Simulation summary

Within PBEsol+DMFT, MnPd4Au (P-1) is found to have a largest lasting moment of a d shell in the paramagnet of 4.088 μB and a largest instantaneous moment of a d shell of 4.166 μB.
Co2FeAl (Fm-3m) (+2.4% biaxial strain in the (110) plane) was studied in EAM (force field), where its energy relative to the unstrained cell equals 11.80 meV/atom and its mean in-plane stress, positive in tension equals 6.019 GPa.
Within r2SCAN, Au5Zn4Si (P4/mmm) is found to have a density of states within about 0.2 eV of the Fermi level of 0.243 states/eV per atom.
Within PBEsol, Ge3Si2C3 (Fmm2) is found to have a lattice constant a of 6.708 Å, a lattice constant b of 6.797 Å, a lattice constant c of 9.415 Å, a density of 4.798 g/cm³ and a mean distance to the nearest neighbour of 1.994 Å.
HfPtO<sub>4</sub> (#109) was studied in MACE-MPA-0 (machine-learned potential), where its bulk modulus equals 202 GPa.
Y<sub>3</sub>PbC (#221) was studied in MS2, where its calculated band gap equals 0.00 eV.
Ba<sub>2</sub>SrMgTe<sub>4</sub> (#10) was studied in LDA, where its hole mass (harmonic mean over directions) equals 0.291 m_e.
Within Stillinger-Weber (force field), Zn3Se2Te (I-4m2) is found to have a volume of 24.7 Å³ per atom.
Within HSE06, PbHfS3 (R3c) is found to have a volume of 23.8 Å³ per atom. When PbHfS3 (Pnma) is measured, the volume is 23.40 Å³/atom (diffraction).
cubic perovskite BaNbO3 (Pm-3m) (at 2 GPa) was studied in vdW-DF2, where its volume equals 14.6 Å³ per atom. In experiments on BaNbO3 (Pm-3m) at ambient pressure, the volume is 13.18 Å³/atom (diffraction).
Within PBEsol, BaCa<sub>3</sub>O<sub>12</sub> (#5) (remark: doubtful: two programs disagree under PBEsol) is found to have an electron effective mass of 2.51 electron masses.
Cu<sub>2</sub>GaAlSe<sub>4</sub> (#5) was studied in PET-OMat-S (machine-learned potential), where its energy relative to the I-42m order equals -7.216 meV/atom.